W3Ag intermetallic (space group Pm-3m, no. 221) by LDA -> density of states within about 0.4 eV of the Fermi energy 0.577 states/eV per atom
ordered PbS0.8Se0.2 (space group C2/m, no. 12), Li_i[0] center, 30-atom host supercell, chemical potentials taken from the elemental phases by revTPSS (remark: doubtful: it includes the strain energy of another functional's geometry) -> defect formation energy -0.16 eV
Al4 As4 In1 Sb1 (space group Imm2, no. 44), (010)-oriented surface, film thickness 6.2 Å by LDA -> surface energy σ 0.83 J/m^2
lutetium nickel borocarbide (space group I4/mmm, no. 139), (100)-oriented surface, film thickness 3.5 Å by SevenNet-l3i5 (machine-learned potential) -> surface energy σ 1.79 J/m^2
Br1 Mo1 S1 (space group F-43m, no. 216), V_Br[0] center, supercell of 24 atoms by LDA (remark: doubtful) -> M_tot per cell 0.444 μB, maximum spin magnetic moment on a single atom 0.176 μB
yttrium indate (space group R32, no. 155) by PBEsol (remark: doubtful) -> hole effective mass (harmonic mean over directions) 1.762 mₑ
NaLi3F4 (space group Pm-3m) by PET-OMat-S+D3(BJ) (machine-learned potential) -> mixing enthalpy with respect to Fm-3m LiF and Fm-3m NaF 79.54 meV/atom
C1 O1 Zr2 (space group P4/mmm, no. 123), (110)-oriented surface, film thickness 9.2 Å by PBEsol -> computed band-gap energy 0.00 eV
Sr2CuO4, (001) film, about 12 Å thick (on the ordered crystal's own axes) by HSE06 (remark: doubtful: this k-mesh is coarse for a metal) -> E_vac − E_F 4.19 eV
ordered W0.5Mo0.5S2, 2D form, biaxial strain ε_∥ = +2% by PBE -> ionisation energy 5.72 eV
β-trisilicon tetranitride by SevenNet-0 (machine-learned potential) -> atomic volume 10.6 Å^3/atom [lab value: volume = 10.39 Å³/atom (150 K, diffraction)]
hafnium tungsten oxide (HfWO4) (space group Cmmm, no. 65), (010)-oriented surface, film thickness 10.5 Å by LDA -> density of states within about 0.2 eV of the Fermi energy 0.689 states/eV per atom
tantalum tungsten titanium carbide (TaWTi6C8) (space group P2/m, no. 10) by rev-vdW-DF2 -> atomic volume 10.3 Å^3/atom
rhombohedral indium(II) selenide, 2D form, 1 monolayer by rev-vdW-DF2 -> EA 4.65 eV [lab value: InSe (layered, R3m): electron affinity = 4.45 eV (few layers)]
ordered Cu2Sb0.5As0.5 (space group P4mm, no. 99), V_Cu[0] center (next to 1 As, 4 Cu and 4 Sb), supercell of 24 atoms by PBE -> density of states within about 0.4 eV of the Fermi energy 0.316 states/eV per atom
hafnium molybdenum phosphide (HfMoP) (space group P-62m, no. 189), (10-10)-oriented surface, film thickness 12.0 Å by PBEsol -> E_vac − E_F 3.63 eV
Al2Cu intermetallic (space group P-3m1, no. 164), Al_Cu[0] center, supercell of 27 atoms by PBEsol -> mean radial shift ⟨Δr⟩ of the defect's first neighbours (negative if inward) 0.013 angstrom, maximum host-atom displacement 0.110 angstrom
tungsten tantalum sulfide (WTaS4) (space group P-6m2, no. 187) by rev-vdW-DF2 -> density of states within about 0.4 eV of the Fermi energy 0.336 states/eV per atom
α-ZrSi (space group Pnma), (001) surface, 5.3 Å film by LDA (VWN) -> density of states within about 0.2 eV of the Fermi energy 1.051 states/eV per atom
Mg1 Pb2 Se1 Te2 (space group I4mm, no. 107), (110)-oriented surface, film thickness 12.6 Å by PBE -> surface energy σ 0.12 J/m^2
Fe2CoNi (space group I4/mmm), (100) surface, 7.3 Å film by PBE -> computed band-gap energy 0.00 eV
Nb6CdIn (space group Pm-3) by MACE-MPA-0 (machine-learned potential) -> atomic volume 18.8 Å^3/atom
Sc2Co intermetallic (space group I4/mcm, no. 140) by PBE -> cell parameter a 6.302 angstrom, unit-cell edge length c 5.633 angstrom, mass density 4.420 g/cm3, ⟨d_NN⟩ 2.713 angstrom, shortest nearest-neighbor distance 2.713 angstrom [lab value: a = 6.377, c = 5.618 Å (diffraction)]
Fe3Ni2 intermetallic (space group C2/m, no. 12) by SevenNet-0 (machine-learned potential) -> formation energy -0.01 eV per atom